* CsRbAu2Te2Se4 in C2: DD-r²SCANH theoretical band gap 2.09 eV
* In4GaAs2Sb3 in R3m: B3PW91 theoretical band gap 0.00 eV
* ordered ZnSe0.625Te0.375 in P3m1: HSE06 theoretical band gap 1.45 eV
* KNaBa2Br6 in R3, -1.5% biaxial strain in the (0001) plane: GW (G₀W₀@r²SCAN) theoretical band gap 7.21 eV
* MgCdZn3Te5 in Imm2: HSE06 theoretical band gap 2.16 eV
* MgZn2O3 in I-4m2, -2.25% biaxial strain in the (110) plane, other dimensions held: HSE06 theoretical band gap 3.29 eV; vs measured: MgZn2O3 (alloy, P63mc): band gap = 3.99 eV (film, optical transmission)
* Cd4S2SeTe in R3m, +1.5% uniaxial strain along [1-100], other dimensions held: r²SCAN0+SOC theoretical band gap 1.35 eV
* AcCuOTe in P4/nmm, +2% biaxial strain in the (001) plane: HSE06 theoretical band gap 2.11 eV
* Ir2PdCd3 in Cmmm: r²SCAN+rVV10 theoretical band gap 0.00 eV
* NbAuAl2 in P4/mmm: r²SCAN+SOC theoretical band gap 0.00 eV
* TiNb5Fe4Pd2 in I4/mmm: HSE06 theoretical band gap 0.00 eV
* LaYSeTe in R3m: LDA theoretical band gap 0.00 eV